First-principles data

Bi3Ga4Sb [P-43m, no. 215] / PET-MAD-S 1.6 (machine-learned potential) / cell volume per atom: 31.3 Å³/atom
As2CoRhSr [I-4m2, no. 119] / PET-OMat-S (machine-learned potential) / cell volume per atom: 19.4 Å³/atom
AuCu3Sn4 [P-3m1, no. 164] / r2SCAN / cell volume per atom: 19.6 Å³/atom
Bi3InTe6 [Cmc2_1, no. 36] / PET-OMat-S (machine-learned potential) / cell volume per atom: 37.0 Å³/atom
Ba3Sr4 [I4/mmm, no. 139] / PET-MAD-S 1.6 (machine-learned potential) / cell volume per atom: 58.7 Å³/atom
Mo5Nb3 [Im-3m, no. 229] / r2SCAN / cell volume per atom: 16.4 Å³/atom
NaRbSe [P4/nmm, no. 129] / PET-OMAD-S (machine-learned potential) / cell volume per atom: 30.4 Å³/atom
2H-silver / EAM (force field) / cell volume per atom: 17.1 Å³/atom; vs measured: volume = 17.81 Å³/atom (diffraction)
scheelite-type yttrium orthovanadate [I4_1/a, no. 88] / vdW-DF3-opt2 / cell volume per atom: 11.8 Å³/atom; vs measured: YVO4 (I41/amd): volume = 13.28 Å³/atom (diffraction)
Au7Pd2 [P-31m, no. 162] / PET-OMAD-S (machine-learned potential) / cell volume per atom: 16.4 Å³/atom
Cu3Fe2Ni3Pt2 [Pm, no. 6] / PBEsol / cell volume per atom: 12.1 Å³/atom
Co3Cu [P4/mmm] / PET-OMat-S (machine-learned potential) / cell volume per atom: 11.1 Å³/atom
La4PPdSSe [P2/m, no. 10] / PBEsol / cell volume per atom: 26.4 Å³/atom
Ag3Al [C2/m, no. 12] / PET-OMAD-S (machine-learned potential) / cell volume per atom: 16.2 Å³/atom
ordered Cd0.6Hg0.4S0.4Te0.6 [R3m, no. 160] / r2SCAN+D3(BJ) / cell volume per atom: 30.7 Å³/atom
B3P2As [P3m1] / r2SCAN / cell volume per atom: 12.3 Å³/atom